Formula & Space group & System & Theory & Remark & Result & expt. \\
\hline
orthorhombic CoPd$_{2}$Ni & Pmmm & (110)-oriented surface, film thickness 6.4 Å & DFT (PBEsol) & doubtful: the cells may differ in a second way, such as a distortion that only some of them made, so their differences needn't come from the stated change & magnetization M 0.91 μB per atom & - \\
rock-salt ZrN & - & (110)-oriented surface, film thickness 6.4 Å & WC & - & density of states within about 0.2 eV of the Fermi energy 0.461 states/eV per atom & - \\
trigonal Ge$_{2}$Bi$_{2}$Se$_{5}$ & P$\bar{3}$m1 & - & r2SCAN+rVV10 & - & calculated smallest valence-to-conduction band gap at the same k-point 0.598 eV & - \\
L21 CrCo$_{2}$Si & - & (110)-oriented surface, film thickness 3.9 Å & DFT (PBEsol) & - & magnetization M 0.61 μB per atom & - \\
Hf3Se5Te & R3 & sheet, 2 layers & PBE+D3(BJ) & - & mean nearest-neighbour distance 2.692 Å; thickness excluding van der Waals radii 9.682 Å; average interlayer spacing 6.246 Å & - \\
monoclinic Zr$_{3}$CN$_{2}$ & P2$_{1}$/m & - & revTPSS & doubtful: it includes the strain energy of another functional's geometry & formation enthalpy -1.63 eV per atom & - \\
orthorhombic InAlPAs & Pmm2 & zinc replacing aluminum (site 1 of 3), 1/6 substitution & DFT (PBEsol) & - & lattice parameter a 4.024 Å; unit-cell parameter b 4.085 Å; lattice parameter c 17.47 Å; mean dopant-site bond length (CN = 4) 2.390 Å; atomic volume change ΔΩ/Ω$_{0}$ -0.358 % & - \\
monoclinic RbAuI$_{3}$ & C2/m & (100)-oriented surface, film thickness 11.7 Å & r2SCAN meta-GGA & - & mean nearest-neighbour distance 2.850 Å; extent of the slab's atomic coordinates along the surface normal 11.45 Å; shortest interatomic distance d$_{min}$ 2.591 Å & - \\
rhombohedral HfZrNi$_{2}$Sn$_{2}$ & R3m & - & DFT-LDA & - & formation enthalpy -0.76 eV per atom & - \\
orthorhombic ZrTaIr$_{2}$Si$_{2}$ & Pmn2$_{1}$ & (100)-oriented surface, film thickness 3.9 Å & r2SCAN meta-GGA & - & vacuum work function 4.15 eV & - \\
CdHgZnTe3 & Imm2 & - & SevenNet-l3i5 (machine-learned potential) & - & formation enthalpy -0.37 eV per atom & - \\
trigonal GaAl$_{5}$P$_{3}$As$_{3}$ & P3m1 & - & PBEsol+D3(BJ) & doubtful: it includes the strain energy of another functional's geometry & formation enthalpy -0.42 eV per atom & - \\
rhombohedral TiNiSi$_{4}$ & R$\bar{3}$m & (11$\bar{2}$0)-oriented surface, film thickness 5.5 Å & DFT (PBEsol) & - & mean nearest-neighbour distance 2.324 Å; extent of the slab's atomic coordinates along the surface normal 3.766 Å; shortest interatomic distance d$_{min}$ 2.254 Å & - \\
rhombohedral AuSbTe$_{2}$ & R3m & (11$\bar{2}$0)-oriented surface, film thickness 8.3 Å & SCAN & - & density of states within about 0.2 eV of the Fermi energy 0.547 states/eV per atom & - \\
rhombohedral TiGaO$_{3}$ & R3c & - & DFT (PBEsol) & - & magnetization M 0.20 μB per atom & - \\
monoclinic Sn$_{2}$Pt$_{2}$S$_{7}$Se & Cm & isolated sheet, 1L & HSE06@PBE & doubtful & ionisation energy 6.88 eV & - \\
rhombohedral CdHgSTe & R3m & - & Stillinger-Weber (force field) & - & bulk modulus B 51 GPa & - \\
hexagonal Li$_{2}$SrHfGe$_{2}$ & P$\bar{6}$2m & arsenic replacing germanium (next to 6 Li), 1/12 substitution & DFT (PBE) & - & substitution energy E$_{sub}$ -0.92 eV & - \\
B2 IrAl & - & zinc replacing aluminum, 1/16 substitution & MACE-MPA-0 (machine-learned potential) & - & substitution energy E$_{sub}$ 1.18 eV & - \\
trigonal In$_{4}$TeSe$_{2}$S & P3m1 & arsenic replacing selenium (site 2 of 2), 1/8 substitution & PBE+D3(BJ) & - & lattice parameter a 4.089 Å; lattice parameter c 16.66 Å; mean dopant-site bond length (CN = 3) 2.611 Å; atomic volume change ΔΩ/Ω$_{0}$ -0.486 % & - \\
monoclinic Ge$_{5}$Si & Cm & indium replacing silicon, in-plane biaxial strain of +1.5%, (11$\bar{2}$0) orientation (pseudocubic {110}), 1-in-4 substitution & DFT (PBEsol) & doubtful: it includes the strain energy of another functional's geometry & substitution energy E$_{sub}$ 0.46 eV & - \\
K2BaSi4 & Ima2 & neutral Ba vacancy (16-fold site), 28-atom cell, from the pure elements & RPBE & doubtful: it includes the strain energy of another functional's geometry & formation energy E$_{f}$ 2.39 eV & - \\
orthorhombic ZrSnSe$_{4}$ & Imma & (110)-oriented surface, film thickness 8.2 Å & DFT (PBE) & - & conduction band minimum below the vacuum level 5.47 eV & - \\
orthorhombic CaHfO3 & Pnma & - & SevenNet-l3i5+D3(BJ) (machine-learned potential) & - & formation enthalpy -3.50 eV per atom & formation enthalpy -433 kcal/mol, or -3.755 eV/atom (298 K) \\
rhombohedral Sn$_{3}$Ge$_{3}$N$_{8}$ & R3 & carbon replacing nitrogen (next to 3 Sn), 1/16 substitution & DFT (PBEsol) & - & lattice parameter a 10.16 Å; lattice parameter c 6.216 Å; mean dopant-site bond length (CN = 3) 2.031 Å; atomic volume change ΔΩ/Ω$_{0}$ 1.637 % & - \\
monoclinic Sn$_{7}$ZnO$_{8}$ & Cm & isolated sheet, 1L & PBE+D3(BJ) & - & direction-averaged hole mass m$_{h}$ (harmonic mean) 5.334 mₑ & - \\
rhombohedral MnCoS$_{2}$ & R$\bar{3}$m & - & DFT (PBE) & - & lattice parameter a 3.529 Å; lattice parameter c 16.33 Å; ρ$_{calc}$ 5.036 g cm⁻³; mean nearest-neighbour distance 2.419 Å; shortest interatomic distance d$_{min}$ 2.386 Å & - \\
hexagonal HfTaN$_{2}$ & P$\bar{6}$m2 & - & DFT-LDA & doubtful: it includes the strain energy of another functional's geometry & formation enthalpy -2.05 eV per atom & - \\
wolframite InTaO4 & P2/c & - & DFT (PBEsol) & - & volume per atom 12.1 Å3/atom & volume 11.98 Å³/atom (diffraction) \\
β-Sn & - & (100)-oriented surface, film thickness 8.9 Å & DFT (PBEsol) & - & calculated band gap 0.00 eV & bulk Sn (I41/amd): band gap 0 eV (a metal, no gap) \\
monoclinic Ru$_{4}$Cu$_{3}$Al$_{3}$ & C2/m & - & r2SCAN meta-GGA & - & density of states within about 0.2 eV of the Fermi energy 0.719 states/eV per atom & - \\
trigonal HfPtSe$_{4}$ & P$\bar{3}$m1 & - & DFT-LDA & - & density of states within about 0.4 eV of the Fermi energy 0.153 states/eV per atom & - \\